## Cu1 Mo1 (space group P4/mmm), (110) facet, 7.2 Å thick film
HISS results
remark: doubtful: it includes the strain energy of another functional's geometry
surface energy: 2.24 J/m2

## ordered In0.5Al0.5S0.25Se0.75 (space group Pm)
r2SCAN+D3(BJ) results
remark: doubtful
electron effective mass: 0.39 m_e

## Zr3Zn3N (space group Fd-3m), V substituting for Zr, 1 in 12
r2SCAN+SOC results
density of states within about 0.4 eV of the Fermi level: 0.600 states/eV per atom

## Cu2 Ir1 O5 (space group C2/c), nitrogen at the oxygen position (2-fold site), substitution level 1/30
r2SCAN meta-GGA results
density of states within about 0.4 eV of the Fermi level: 0.616 states/eV per atom

## Ga1 Ni1 O3, film with its surfaces parallel to the (001) planes, thickness ≈ 9 Å, indexed as {0001} in the underlying hexagonal cell, Al substituted for the outermost Ga
HSE06 hybrid DFT results
largest spin moment on one atom: 1.717 μB

## Ni3 Zn2 Zr1 (space group P-3m1), (10-10) facet, 10.8 Å thick film
DFT (PBEsol) results
work function: 4.15 eV

## β-InSe
HSE06+D3 results
theoretical widest gap near the Fermi level: 1.274 eV
theoretical gap between filled and empty levels: 1.274 eV
measured: band gap 1.34 eV (single crystal, 17 K, optical absorption edge)

## ordered Mg0.5Hg0.5Se0.125S0.125Te0.75 (space group Cm)
r2SCAN meta-GGA results
energy of mixing from Mg2Hg2STe3 and Mg2Hg2SeTe3 in the P3m1 structure: -0.165 meV/atom

## B1 Ir6 Sc1 Y1 (space group F-43m)
HSE06 hybrid DFT results
volume: 14.6 Å³/atom

## Ca2CdSbBr3 (space group P4/mmm)
mBEEF results
remark: doubtful: the cell and its end members may not have kept one structure
energy of mixing from Ca3SbBr3 and Cd3SbBr3 in the Pm-3m structure: -30.38 meV/atom

## Al1 Li1 Se2 (space group Pna21), neutral selenium vacancy defect (site 2 of 2), supercell of 32 atoms
r2SCAN meta-GGA results
theoretical widest gap near the Fermi level: 3.016 eV
theoretical gap between filled and empty levels: 3.016 eV
measured: undoped Al1 Li1 Se2 (Pna21): band gap 3.6 eV (powder, optical band gap)

## Hf4 Ir1 Ru3, film with its surfaces parallel to the (100) planes, ~11 Å slab cut parallel to {110} of the cubic parent structure, with Pt occupying the outermost Ru sites
r2SCAN meta-GGA results
density of states within about 0.2 eV of the Fermi level: 0.385 states/eV per atom

## Au1 Mg1 Y2 (space group P4/mmm), (110) facet, 10.4 Å thick film
r2SCAN meta-GGA results
theoretical band gap: 0.00 eV

## Br3 Cl3 Cs2 K1 Mo1 (space group Fmm2)
optPBE-vdW results
largest spin moment on one atom: 2.445 μB

## ordered InP0.75Sb0.25 (space group P1), neutral phosphorus vacancy defect (site 1 of 3), pure-element reservoirs, 32-atom supercell
DFT-LDA results
remark: doubtful: it includes the strain energy of another functional's geometry
formation energy: 2.64 eV

## TaNb2Mo3 (space group Amm2), (010) surface, 9.6 Å film
r2SCAN meta-GGA results
mean distance to the nearest neighbour: 2.604 Å
distance between the film's outermost nuclei: 8.074 Å
shortest distance between two atoms: 2.405 Å

## ordered Ge0.0625Si0.9375 (space group Pmm2), neutral silicon vacancy defect (site 10 of 11), supercell of 32 atoms, under germanium-rich conditions
SevenNet-l3i5 (machine-learned potential) results
formation energy: 2.41 eV

## Be2 Cd1 Se5 Zn2 (space group R3m)
PBEsol+D3 results
theoretical widest gap near the Fermi level: 1.282 eV
theoretical gap between filled and empty levels: 1.282 eV

## Au3 Ni1 Pd2 Sn6 (space group C2/m), (100) facet, 10.8 Å thick film
MACE-MPA-0 (machine-learned potential) results
surface energy: 0.64 J/m2

## Sc4Co2Cu (space group R-3m), (0001) surface, 21.1 Å film
DFT (PBEsol) results
surface energy: 1.13 J/m2

## Au1 Cu4 (space group I4/m), (110) facet, 12.4 Å thick film
DFT-LDA results
density of states within about 0.2 eV of the Fermi level: 0.332 states/eV per atom

## Ag3 Au4 Pd1 (space group I4/mmm), (100) facet, 4.0 Å thick film
PET-OMat-S (machine-learned potential) results
surface energy: 0.96 J/m2

## WMoS2Te2, sheet
rev-vdW-DF2 results
remark: doubtful
electron affinity: 3.54 eV

## Cd2Zn3SSe4 (space group R3m), neutral Zn vacancy (site 1 of 3), 30-atom cell, from the pure elements
DFT-LDA results
remark: doubtful: it includes the strain energy of another functional's geometry
formation energy: 3.42 eV

## A-type Y2O3, erbium at the yttrium position, substitution level 1/12
BEEF-vdW results
remark: doubtful
theoretical widest gap near the Fermi level: 2.942 eV
measured: undoped Y2O3 (Ia-3): band gap 5.6 eV (approximate)

## NaCl-type CdSe, bromine at the selenium position, substitution level 1/16
r2SCAN+D3(BJ)-ATM+SOC results
theoretical gap between filled and empty levels: 0.000 eV

## Br2 H2 Hf2 S1 Te1 (space group Pm)
PET-OMat-S+D3(BJ) (machine-learned potential) results
energy of mixing from HfSHBr and HfTeHBr in the R3m structure: 4.550 meV/atom

## Nb4Mo, (110) film, about 10 Å thick ({310} on the underlying cubic axes), with W for the outermost Nb
r2SCAN meta-GGA results
theoretical band gap: 0.00 eV

## Nb1 S6 Sn2 (space group C2/m), free-standing 2D crystal, 1L nanosheet
PET-MAD-S 1.6 (machine-learned potential) results
remark: doubtful: it includes the strain energy of another functional's geometry
formation energy: -0.68 eV/atom

## Hf1 Sn1 Te2 (space group P4mm)
rVV10 results
density of states within about 0.4 eV of the Fermi level: 0.676 states/eV per atom
shear modulus (Hill average): 18.62 GPa
Young's modulus (Hill average): 48.53 GPa
Poisson's ratio (Hill average): 0.303

## Ag4 Au4 Pd1 (space group I4/mmm)
HSEsol results
density of states within about 0.4 eV of the Fermi level: 0.189 states/eV per atom

## FeSn2 (space group Fmmm), Ca substituting for Sn (site 1 of 2), 1 in 24
DFT (PBEsol) results
substitution energy: -0.18 eV